Benchmark for K2Cu(SO4)Cl2 (Pnma)

Volume: calculated: DFT-r2SCAN 19.24 Å³/atom; r²SCAN+U 19.23 Å³/atom | expt.: 19.14 Å³/atom (diffraction)
Density: calculated: r²SCAN+U 2.67 g/cm³; DFT-r2SCAN 2.66 g/cm³ | expt.: 2.67 g/cm³ (chlorothionite, synthetic, specific gravity); 2.69 g/cm³ (chlorotionite, single crystal)